We ran GGA-PBEsol on CsI4K2Rb [P2/m, #10] and found that its theoretical energy gap is 3.80 eV. When BaIn2O4 [Fd-3m] (at 6 GPa) is calculated with GGA-PBEsol, the theoretical min. direct gap is 2.094 eV. Experimentally, BaIn2O4 (monoclinic, P21/c) at ambient pressure has a band gap of 2.8 eV (powder, diffuse reflectance). When BiGeMg2P3Si [P1, #1] is calculated with GGA-PBEsol (remark: doubtful), the average electronic part of the relative permittivity is 12.36 and the directionally averaged long-wavelength refractive index is 3.516. We ran r²SCAN on As2BIn4PSb2 [Cm, #8] and found that its cell volume per atom is 26.8 Å³/atom.